Computed values

| compound | space group | system | method | remark | result | measured |
|---|---|---|---|---|---|---|
| L10 CoPt | P4/mmm | - | DFT (r2SCAN) | - | formation enthalpy -0.1 eV/atom | - |
| HoCuS2 | Pnma | - | hybrid DFT (HSE06) | 4f levels left out | calculated smallest valence-to-conduction band separation at the same k-point 2.70 eV | - |
| LiCdPS4 | I-4 | - | DFT (r2SCAN) | - | highest piezoelectric coupling k² for thickness-longitudinal vibration 0.6 %; maximum longitudinal piezoelectric coefficient d33 5.3 pC/N; maximum longitudinal piezoelectric constant e33 0.14 C/m2; highest e31,f of a substrate-clamped film 0.29 C/m2; maximum longitudinal piezoelectric voltage coefficient 74.6 mV m/N; max. harvester FoM e31,f²/ε 1.2 GPa | - |
| La2MnCrO6 | C2/m | - | DFT (r2SCAN) | - | largest atomic magnetic moment 3.17 μ_B; magnetisation μ0M 0.00 T; min(E_non-FM) − EFM -42 meV per magnetic atom | - |
| Nb4SnSiC2 | P-6m2 | - | DFT (r2SCAN) | - | volume 15 Å³/atom | - |
| Na4Ti4SnO12 | P3 | - | DFT (r2SCAN) | - | formation enthalpy -2.7 eV/atom | - |
| TlInSe2 | P6_3/mmc | - | r²SCAN+rVV10 | - | net spin moment 0.0 Bohr magnetons per atom | - |
| Na2BaPt | Cmcm | - | DFT (r2SCAN) | - | average interband ε2 from 800 to 2500 nm 18.8; mean absorption cross section per unit volume of a small sphere in water at wavelengths from 700 to 1350 nm 11.0 μm² per μm³; mean absorption cross section per unit volume of a small sphere in water at wavelengths from 400 to 700 nm 39.1 μm² per μm³ | - |
| Na7Sn2I11 | C2/m | gap: HSE06, wavelength: 589, thickness: 500 | r²SCAN with independent particles and HSE06's gap, at 589 nm | - | refractive index n at 589 nm (below the direct band gap) 2.56; optical birefringence at λ = 589 nm (provided ħω is below the direct bandgap) 1.088 | - |
| BiTaO4 | Cmc2_1 | - | hybrid DFT (HSE06) | - | calculated band gap 4.2 eV | BiTaO4 (phase not stated): band gap = 2.7 eV |
| ZrSn2S6 | C2/m | - | DFT (r2SCAN) | - | optical dielectric constant 7.36 | - |
| MgS | P6_3mc | - | DFT (r2SCAN) | without LO-TO splitting | maximum zone-center phonon frequency (no LO-TO splitting) 402 1/cm | MgS (Fm-3m): highest zone-centre phonon = 240 cm⁻¹ (infrared spectroscopy) |
| BiSbSe2S | P3m1 | - | r²SCAN+D4 | without LO-TO splitting | maximum zone-center phonon frequency (no LO-TO splitting) 249 1/cm | - |
| BaInGeH | P3m1 | - | r²SCAN+rVV10 | - | net spin moment 0.0 Bohr magnetons per atom | - |
| Rh6PbAs4 | P-6m2 | - | r²SCAN with spin-orbit coupling | - | average spin splitting at the Fermi level (r2SCAN) 45 meV | - |
| beta-SnSe | - | - | r²SCAN with spin-orbit coupling | - | E_inv (r2SCAN, negative for inverted bands) 1.44 eV | - |
| SrZnBr4 | I4_1/a | - | the Bethe-Salpeter equation (on r²SCAN's bands) | - | lowest singlet exciton binding energy from the Bethe–Salpeter equation 0.538 eV | - |
| ZrBrCl2 | Amm2 | - | rev-vdW-DF2 | - | volume 28 Å³/atom | - |
| RbAu3Se2 | P-3m1 | - | DFT (r2SCAN) | - | net spin moment 0.0 Bohr magnetons per atom | - |
| hexagonal ZrO | P-62m | - | PBEsol, Reuss's bound at 300 K | - | PBEsol-calculated K_Reuss at 300 K 207 GPa | - |
| Ce5Sm2O13 | R3m | - | DFT (r2SCAN) | - | theoretical density 7.06 g/cm3; energy above the lowest-energy combination of other phases 38 meV atom⁻¹ | - |
| MgRh3SiB | P-62m | - | PBEsol, at 300 K with vibrations | - | V(300 K) from PBEsol including phonons 12.55 Å³/atom | - |
| Na13Sn3Se2 | I4/mmm | - | DFT (r2SCAN) | - | ωp,mid/ωp,min 14.5 | - |
| monoclinic ScOF | P2_1/c | - | vdW-DF3-opt2 | - | net spin moment 0.0 Bohr magnetons per atom | - |
| Li2SrCaN2 | P4mm | - | DFT (r2SCAN) | - | formation enthalpy -0.6 eV/atom | - |
| ThAl2 | P6/mmm | - | DFT-PBEsol | - | formation enthalpy -0.4 eV/atom | formation enthalpy = -140 kJ/mol (298 K, direct synthesis calorimetry) |
| Li2AgAs | F-43m | - | hybrid DFT (HSE06) | - | formation enthalpy -0.5 eV/atom | - |
| K2NiF4-type K2MgF4 | - | - | hybrid DFT (HSE06) | - | calculated smallest valence-to-conduction band separation at the same k-point 8.99 eV | - |
| MoH | P42/mmc | - | DFT (r2SCAN) | - | volume 9 Å³/atom | - |
| γ-PdCl2 | P2_1/c | temperature: 300, bands: hse06, doping: 19 | Boltzmann transport at a constant relaxation time (r²SCAN's bands fitted to HSE06's, with spin-orbit coupling) | - | Seebeck coefficient at 300 K and an electron concentration of 10¹⁹ cm⁻³ in the constant relaxation time approximation -328 uV/K; transport effective mass at an electron density of 10¹⁹ cm⁻³ and 300 K 0.75 m₀; complexity factor at 300 K under 10¹⁹ cm⁻³ electron doping 2.2; maximum n-type power factor at 300 K (τ = 10 fs) 8.0 μW/(cm K²); maximum n-type power factor along the best axis at 300 K (τ = 10 fs) 12.9 μW/(cm K²); peak σS² along the most favorable axis relative to σS² along the least favorable axis at equal n-type doping (300 K) 3.0 | - |
| SnO | P21/c | - | DFT (r2SCAN) | - | volume 20 Å³/atom | SnO (P4/nmm): volume = 18.13 Å³/atom (296 K, diffraction) |
| BaLaGaO4 | I4mm | - | DFT (r2SCAN) | - | formation enthalpy -2.9 eV/atom | - |